Benchmark for TlSe (I4/mcm)

Volume. Calculations give 30.75 Å³/atom with DFT-PBE, 26.08 Å³/atom with DFT (LDA), 26.93 Å³/atom with HSE06+D3, 30.37 Å³/atom with PET-OMat-S (machine-learned potential) and 27.49 Å³/atom with PET-OMAD-S (machine-learned potential). Experiment gives 28.02 Å³/atom (diffraction).

Bulk modulus. Calculations give 34.96 GPa with DFT (LDA). Experiment gives 26.8 GPa (TlSe type (TlSe I), polycrystal, 298 K, high-pressure X-ray diffraction).

Direct gap. Calculations give 0.69 eV with DFT-PBE and 0.91 eV with HSE06+D3. In the lab it is 1.05 eV (smallest direct gap, along c, polarised optical measurement) and 0.99 eV (smallest direct gap, in the basal plane, polarised optical measurement).